Calculated properties

Within GGA-PBE, Nb3FeAl2C [Fd-3m] is found to have a cell parameter a of 11.65 Å.

Within GGA-PBE, rhombohedral lanthanum ferrite is found to have a cell parameter a of 5.622 Å, a cell length c of 13.47 Å, a volumetric mass density of 6.556 g/cc, a mean nearest-neighbour distance of 2.093 Å, a shortest La nearest-neighbour distance of 2.395 Å and a maximum distance from La to its first-shell neighbors of 2.395 Å. Experiment gives LaFeO3 (orthorhombic, Pnma) a density of 6.63 g/cm³.

Within GGA-PBE, rhombohedral Mn3SnN [R-3m, rhombohedral] (+0.8% equibiaxial strain in (0001)) is found to have a cell parameter a of 5.600 Å, a cell length c of 7.043 Å, a volumetric mass density of 7.748 g/cc, a mean nearest-neighbour distance of 2.158 Å, a shortest N nearest-neighbour distance of 1.998 Å and a maximum distance from N to its first-shell neighbors of 1.998 Å.

Within GGA-PBE, monoclinic SnGeSi [Pm, monoclinic] is found to have a cell parameter a of 5.973 Å, a unit-cell edge length b of 4.204 Å, a cell length c of 12.64 Å, a volumetric mass density of 4.592 g/cc, a mean nearest-neighbour distance of 2.500 Å and a β (conventional cell) of 90.13 deg.

monoclinic TaPtS4 [P2/m, monoclinic] (pressure: 2 GPa) was studied in r2SCAN+D3(BJ), where its cell parameter a equals 5.463 Å, its unit-cell edge length b equals 3.489 Å, its cell length c equals 5.963 Å, its volumetric mass density equals 7.367 g/cc, its mean nearest-neighbour distance equals 2.415 Å and its shortest Ta nearest-neighbour distance equals 2.423 Å.

orthorhombic La2Fe2Zn3Bi [Cmcm, orthorhombic] was studied in GGA-PBE, where its cell parameter a equals 4.532 Å, its unit-cell edge length b equals 16.55 Å and its cell length c equals 9.160 Å.

Within GGA-PBEsol, rhombohedral LaPdCu4 [R3m, rhombohedral] (pressure: 3 GPa) is found to have a cell parameter a of 4.935 Å, a cell length c of 12.94 Å, a volumetric mass density of 9.117 g/cc, a mean nearest-neighbour distance of 2.597 Å, a shortest La nearest-neighbour distance of 2.893 Å and a maximum distance from La to its first-shell neighbors of 3.147 Å.

hexagonal SbB2As3 [P-6m2, hexagonal] (+2% equibiaxial strain in (0001)) was studied in PBE+D3(BJ), where its cell parameter a equals 3.510 Å, its cell length c equals 24.19 Å, its volumetric mass density equals 4.735 g/cc and its out-of-plane strain ε_⊥ for the (0001) orientation equals -0.450 %.

Within GGA-PBE, monoclinic PbGe2SiO8 [C2, monoclinic] (ε_[100] = +0.5%, uniaxial) is found to have a cell parameter a of 7.120 Å, a unit-cell edge length b of 7.096 Å, a cell length c of 7.759 Å, a volumetric mass density of 4.308 g/cc, a mean nearest-neighbour distance of 1.751 Å and a shortest Si nearest-neighbour distance of 1.648 Å.

trigonal ordered Si0.5Ge0.25Sn0.25 [P3m1, trigonal] (-1.5% equibiaxial strain in (0001)) was studied in r2SCAN meta-GGA, where its cell parameter a equals 3.969 Å, its cell length c equals 13.73 Å, its volumetric mass density equals 4.387 g/cc, its mean nearest-neighbour distance equals 2.446 Å, its shortest Sn nearest-neighbour distance equals 2.581 Å and its maximum distance from Sn to its first-shell neighbors equals 2.717 Å.

Within GGA-PBEsol, orthorhombic CdZn2O3 [Imm2, orthorhombic] (+0.75% equibiaxial strain in (001)) is found to have a cell parameter a of 3.327 Å, a unit-cell edge length b of 10.09 Å, a cell length c of 4.672 Å, a volumetric mass density of 6.168 g/cc, a mean nearest-neighbour distance of 2.003 Å and a shortest Zn nearest-neighbour distance of 1.963 Å.

Within GGA-PBEsol, InGaAs2 [P3m1] is found to have a cell parameter a of 4.139 Å, a cell length c of 20.56 Å, a volumetric mass density of 5.461 g/cc, a mean nearest-neighbour distance of 2.512 Å and a shortest interatomic distance involving Ga of 2.457 Å.

cubic zinc phosphide [Pn-3m, cubic] was studied in GGA-PBE, where its cell parameter a equals 5.705 Å, its volumetric mass density equals 4.616 g/cc, its mean nearest-neighbour distance equals 2.470 Å, its shortest P nearest-neighbour distance equals 2.470 Å and its maximum distance from P to its first-shell neighbors equals 2.470 Å. Experimentally, Zn3P2 (P42/nmc) has a density of 4.55 g/cm³ (288 to 298 K).

MgPb2Se2Te [Imm2] was studied in GGA-PBEsol, where its cell parameter a equals 4.212 Å, its unit-cell edge length b equals 6.168 Å, its cell length c equals 12.80 Å, its volumetric mass density equals 7.233 g/cc, its mean nearest-neighbour distance equals 2.885 Å and its shortest Pb nearest-neighbour distance equals 2.957 Å.

tetragonal PTO [P4mm, tetragonal] (ε_[001] = -0.5%, uniaxial) was studied in GGA-PBEsol, where its cell parameter a equals 3.880 Å, its cell length c equals 4.185 Å, its volumetric mass density equals 7.990 g/cc, its mean nearest-neighbour distance equals 1.998 Å, its shortest Pb nearest-neighbour distance equals 2.499 Å and its maximum distance from Pb to its first-shell neighbors equals 2.786 Å. When unstrained PbTiO3 (tetragonal perovskite, P4mm) is measured, a = 3.9 Å (ceramic, 300 K, powder XRD) and the density is 7.97 g/cm³.

Within GGA-PBE, 24R-silicon carbide [R3m, rhombohedral] (pressure: 16 GPa) is found to have a cell parameter a of 3.028 Å, a cell length c of 59.40 Å, a volumetric mass density of 3.388 g/cc, a mean nearest-neighbour distance of 1.854 Å, a shortest Si nearest-neighbour distance of 1.853 Å and a maximum distance from Si to its first-shell neighbors of 1.861 Å. Experiment gives SiC (27R, R3m) at ambient pressure a = 3.08, c = 68 Å. Experiment gives SiC (phase not stated) at ambient pressure a density of 3.16 g/cm³ (ceramic, 293 K, sintered).

hexagonal MgCd2S3 [P6_3mc, hexagonal] was studied in GGA-PBE, where its cell parameter a equals 4.149 Å, its cell length c equals 20.18 Å, its volumetric mass density equals 3.811 g/cc, its mean nearest-neighbour distance equals 2.516 Å, its shortest S nearest-neighbour distance equals 2.468 Å and its maximum distance from S to its first-shell neighbors equals 2.571 Å.

Na2Nb3S6 [R32] (-1% uniaxial strain along [0001]) was studied in GGA-PBEsol, where its cell parameter a equals 5.797 Å, its cell length c equals 42.74 Å, its volumetric mass density equals 4.141 g/cc, its mean nearest-neighbour distance equals 2.524 Å, its shortest Nb nearest-neighbour distance equals 2.460 Å and its maximum distance from Nb to its first-shell neighbors equals 2.476 Å.

trigonal ordered AlAs0.75Sb0.25 [P3m1, trigonal] was studied in GGA-PBEsol, where its cell parameter a equals 4.092 Å, its cell length c equals 13.48 Å, its volumetric mass density equals 3.861 g/cc and its mean nearest-neighbour distance equals 2.487 Å.

rhombohedral CdMnSeTe [R3m, rhombohedral] (ε_[0001] = +1%, uniaxial) was studied in GGA-PBEsol (remark: not the ground state), where its cell parameter a equals 4.349 Å, its cell length c equals 21.34 Å, its volumetric mass density equals 5.330 g/cc, its mean nearest-neighbour distance equals 2.625 Å, its shortest Se nearest-neighbour distance equals 2.580 Å and its maximum distance from Se to its first-shell neighbors equals 2.637 Å.

rhombohedral BiSbSe3 [R3m, rhombohedral] (pressure: 2 GPa) was studied in r2SCAN meta-GGA, where its cell parameter a equals 4.060 Å, its cell length c equals 27.22 Å, its volumetric mass density equals 7.277 g/cc, its mean nearest-neighbour distance equals 2.832 Å, its shortest Se nearest-neighbour distance equals 2.805 Å and its maximum distance from Se to its first-shell neighbors equals 3.088 Å.

Within GGA-PBE, trigonal Cd2ZnS2Se [P3m1, trigonal] is found to have a cell parameter a of 4.129 Å, a cell length c of 10.24 Å, a volumetric mass density of 4.756 g/cc and a mean nearest-neighbour distance of 2.484 Å.

monoclinic Ni3Sn2Sb2 [C2/m, monoclinic] (ε_[001] = -3%, uniaxial) was studied in DFT-LDA, where its cell parameter a equals 12.09 Å, its unit-cell edge length b equals 4.053 Å, its cell length c equals 5.014 Å, its volumetric mass density equals 9.101 g/cc, its mean nearest-neighbour distance equals 2.526 Å and its shortest Ni nearest-neighbour distance equals 2.465 Å.

Within GGA-PBE, orthorhombic In3P2As [C222, orthorhombic] (ε_[010] = +1%, uniaxial) is found to have a cell parameter a of 6.013 Å, a unit-cell edge length b of 18.27 Å, a cell length c of 6.017 Å, a volumetric mass density of 4.837 g/cc, a mean nearest-neighbour distance of 2.603 Å and a shortest In nearest-neighbour distance of 2.590 Å.